Calculated properties

Within HSE06@PBE, cubic Br3 Li6 N1 [Fm-3m, No. 225] (at 4 GPa) is found to have a calculated energy gap of 3.80 eV.
Within PET-OMat-S (machine-learned potential), half-Heusler HfNiSi (+0.75% strain applied along the [001] axis) is found to have a mean atomic volume of 16.1 Å3/atom.
A 2D form of Bi1 S1 Sb1 Te2 was studied in revPBE+D3(BJ) (remark: doubtful), where its E_vac − E_CBM equals 3.77 eV.
Within MACE-MPA-0 (machine-learned potential), orthorhombic Cr1 Hf1 N4 Ti2 [Pmmm, No. 47] (-1% isotropic strain within the (001) plane) is found to have a mean atomic volume of 9.7 Å3/atom.
Within MACE-MPA-0+D3(BJ) (machine-learned potential), MgSnZn2O4 [P-42m] (at 12 GPa) (remark: without LO-TO splitting) is found to have an ω_max(Γ) of 543 cm^-1.
Within PET-MAD-S 1.6 (machine-learned potential), HfN [P63/mmc] (+0.8% uniaxial strain along [0001]) is found to have a lowest ω_opt(Γ) (< 0 if imaginary) of 129.3 cm^-1.
Within LDA, Y2CdS4 thiospinel (+1% isotropic strain within the (001) plane) is found to have a calculated energy gap of 0.76 eV.
Within PBEsol, PdRuCo8 [P2/m] (-3% biaxial strain in the (010) plane) (remark: doubtful) is found to have a total energy per atom referenced to zero strain of 28.53 meV per atom.
Within PBEsol, In3GaS6 [R3] is found to have a calculated minimum direct energy gap of 0.627 eV.
Within WC, orthorhombic Fe1 Ni2 Pt1 [Pmmm, No. 47] (+1.6% isotropic strain within the (001) plane) is found to have a calculated energy gap of 0.00 eV.
Within PBE+D3, orthorhombic Ag2 F5 Li3 [Immm, No. 71] (+1.6% isotropic strain within the (001) plane) is found to have a calculated energy gap of 1.00 eV.
RuFe3N [C2] was studied in PBE, where its mean atomic volume equals 11.4 Å3/atom.
SiO2 [P6422] was studied in non-SCC DFTB (tight binding), where its mean atomic volume equals 13.0 Å3/atom. When it is measured, the volume is 13.23 Å³/atom (diffraction).
monoclinic Al5 B1 P6 [Cm, No. 8] was studied in GFN1-xTB (tight binding), where its compression modulus equals 78 GPa.
monoclinic B4 Co1 Fe3 [Pm, No. 6] was studied in MACE-MPA-0 (machine-learned potential), where its Voigt–Reuss–Hill shear modulus equals 157.8 GPa, its isotropic Young's modulus in the Voigt–Reuss–Hill (VRH) scheme equals 392.8 GPa, its VRH Poisson's ratio equals 0.244, its longitudinal sound velocity v_l (polycrystalline) equals 8.040 km s⁻¹, its polycrystalline transverse sound velocity equals 4.677 km s⁻¹ and its θ_D^el equals 780.4 K.
Within PET-OMat-S (machine-learned potential), rhombohedral ordered Cd0.75Hg0.25Se [R-3m, No. 166] is found to have a formation energy per atom of -0.37 eV/atom.